- Ba<sub>3</sub>Ag<sub>4</sub>S<sub>5</sub> (space group R-3m): r2SCAN+rVV10 formation energy -1.28 eV/atom
- Ga2TeS2 (space group I41md): r²SCAN net magnetic moment 0.00 μB/atom
- Ce<sub>2</sub>N<sub>2</sub>Te (space group I4/mmm): r2SCAN+rVV10 density 7.19 g/cm³, energy above competing phases -170 meV/atom, cohesive energy 5.98 eV/atom
- Si: silicon with 3 C and 2 N added, structure db27e1: PBEsol energy from the start -0.81 eV
- LiAuF<sub>6</sub> (space group R-3): DD-r2SCANH with spin-orbit coupling excess of the least direct gap over the band gap by DD-r2SCANH 0.00 eV
- TiN: the TiN(001) surface with 3 O added, structure 68148b: r²SCAN energy from the start -0.61 eV
- Ba2SrPd2 (space group R-3), (21-31) surface: r²SCAN work function 2.27 eV
- BaOs<sub>2</sub>P<sub>2</sub> (space group I4/mmm): r²SCAN net magnetic moment 0.00 μB/atom
- SiC: 4H-SiC with 2 C and 3 O added, in charge state −1, structure 61dc9d: PBEsol energy from the start 0.42 eV
- Sr<sub>4</sub>AsCl<sub>5</sub> (space group Immm): r2SCAN+rVV10 density 3.29 g/cm³, energy above competing phases 28 meV/atom, cohesive energy 4.27 eV/atom
- Cu with 0.12% In, 200 nm grains and Σ5(100) twist boundaries: PBE segregation energy in McLean's isotherm solute left in the grains 0.084 at%
- Ru<sub>2</sub>VSb (space group Fm-3m): r²SCAN density 10.32 g/cm³, energy above competing phases 72 meV/atom, cohesive energy 5.17 eV/atom
- (NH<sub>4</sub>)<sub>2</sub>Zn<sub>2</sub>P<sub>6</sub>O<sub>18</sub>·8H<sub>2</sub>O (space group P-1): r2SCAN+rVV10 volume 9.3 Å³/atom; vs experiment: volume 9.66 Å³/atom (diffraction)
- MoNiP (space group Pnma), (210) surface: PET-MAD transition-state energy for splitting CO by a learned potential, which relaxed the structures 1.25 eV, adsorption energy of whole CO by a learned potential, which relaxed the structures -1.73 eV, energy of CO's fragments side by side by a learned potential, which relaxed the structures 0.14 eV
- InGe<sub>2</sub>SbO<sub>8</sub> (space group C2/c): r²SCAN volume 10.5 Å³/atom
- GaAlS<sub>3</sub> (space group R-3m): r2SCAN with spin-orbit coupling spin splitting at the valence edge in r2SCAN 0.000 meV, Rashba coefficient of the valence edge in r2SCAN 0.00 eV Å, spin splitting at the conduction edge in r2SCAN 0.000 meV, Rashba coefficient of the conduction edge in r2SCAN 0.00 eV Å, valley splitting of the valence edge in r2SCAN 0.000 meV
- Si, doped with 10^20.3 cm⁻³ Ga, grown at 900 °C with 10^−2 bar of hydrogen, annealed at 675 °C: HSE (25% exact exchange in Si, 33% in Ge) defect energies in mass action (remark: in holes, at the solubility limit) log10 of the doping limit per cm³ 19.50
- tetragonal scheelite BiVO<sub>4</sub>: r2SCAN+rVV10 formation energy -2.17 eV/atom
- Co<sub>3</sub>B (space group Pnma): r²SCAN largest atomic moment 1.52 μB, magnetisation 1.34 T, size of the spin polarisation at Fermi level 62 %; vs experiment: ordered moment 1.116 μB (for Co, saturation magnetization), saturation moment per atom 0.84 μB (Fe3C type, bulk magnetic measurements)
- Lu3Zr4Pd8 (space group I4/mmm): r²SCAN calculated band gap 0.00 eV
- CoAsS(110) (space group Pmn2<sub>1</sub>), NM calculation: r2SCAN+rVV10 surface energy 1.19 J/m2
- KLiBi<sub>2</sub>O<sub>6</sub> (space group R3): the learned potential PET-MAD, at its own relaxed structure and not DFT's volume in a learned potential, at its own relaxed structure 17.07 Å³ per atom, formation energy in a learned potential, at its own relaxed structures -1.297 eV per atom, energy above rivals in a learned potential, at its own relaxed structures 22 meV per atom
- CsZnVO<sub>4</sub> (space group Pna2<sub>1</sub>): r²SCAN volume 18.3 Å³/atom
- Ta6Nb2Hg3C4 (space group P-3m1): r²SCAN density 13.72 g/cm³, energy above competing phases 46 meV/atom, cohesive energy 6.65 eV/atom, states at Fermi level 0.46 per eV per atom